Calculated properties

| crystal | symmetry | case | expt. | theory | remark | result |
|---|---|---|---|---|---|---|
| TaN | P63/mmc | - | - | DFT-PBE | doubtful | mean Fermi velocity ⟨vF⟩ 4.949 10⁵ m/s |
| NiAg | Pm-3m | - | - | DFT-PBE | - | mean Fermi velocity ⟨vF⟩ 2.151 10⁵ m/s; maximum atom-resolved spin moment 0.257 μ_B; energy per atom referenced to the Cmmm structure -15.81 meV per atom |
| full-Heusler InCo2Fe | - | - | - | DFT-PBEsol | - | mean Fermi velocity ⟨vF⟩ 5.653 10⁵ m/s; maximum atom-resolved spin moment 2.793 μ_B |
| L12 AgPt3 | #221 | (110) in-plane biaxial strain of +0.5% | - | DFT (LDA) | doubtful | mean Fermi velocity ⟨vF⟩ 4.117 10⁵ m/s |
| InTlNP | #160 | at a pressure of 6 GPa | - | r2SCAN+SOC | doubtful | mean Fermi velocity ⟨vF⟩ 3.518 10⁵ m/s |
| dhcp aluminum | #194 | - | - | PBE+SOC | doubtful | mean Fermi velocity ⟨vF⟩ 12.60 10⁵ m/s |
| WC-type vanadium nitride | - | - | - | LDA (VWN) | - | mean Fermi velocity ⟨vF⟩ 2.425 10⁵ m/s |
| Eu2STe | P4/mmm | - | - | DFT-PBE | - | mean Fermi velocity ⟨vF⟩ 1.306 10⁵ m/s; maximum atom-resolved spin moment 6.809 μ_B |
| fcc silver | - | - | shear modulus 30.3 GPa (293 K, isotropic aggregate), Young's modulus 75 GPa (annealed), C12 93.7 GPa (single crystal, 298 K), C44 46.1 GPa (single crystal), transverse speed of sound 1.66 km/s (polycrystal) | DFT-PBEsol | - | mean Fermi velocity ⟨vF⟩ 14.16 10⁵ m/s; Voigt–Reuss–Hill shear modulus 34.61 GPa; Hill-averaged Young's modulus 94.73 GPa; elastic stiffness c12 108.0 GPa; elastic stiffness c44 52.88 GPa; transverse sound velocity vt of the polycrystalline aggregate 1.793 km/s |
| NiCoPI | #156 | - | - | DFT-r2SCAN | - | mean Fermi velocity ⟨vF⟩ 3.155 10⁵ m/s |
| ZrSi3 | #139 | - | - | DFT (LDA) | doubtful | mean Fermi velocity ⟨vF⟩ 5.428 10⁵ m/s |
| titanium disulfide | #164 | (0001) in-plane biaxial strain of +1% | - | PBE+D3(BJ) | - | mean Fermi velocity ⟨vF⟩ 3.115 10⁵ m/s; E(ε) − E(0) 1.575 meV per atom; average in-plane stress (tensile positive) 1.657 GPa |
| TaAl | Cmmm | - | - | revTPSS | doubtful | mean Fermi velocity ⟨vF⟩ 5.675 10⁵ m/s |
| zirconium nitride | #194 | - | - | rSCAN | doubtful | mean Fermi velocity ⟨vF⟩ 4.667 10⁵ m/s |
| GaBNSb | #25 | - | - | SCAN | doubtful | mean Fermi velocity ⟨vF⟩ 8.261 10⁵ m/s |
| bismuth antimonide | #123 | initial space group P4/mmm | - | WC | doubtful | mean Fermi velocity ⟨vF⟩ 12.85 10⁵ m/s |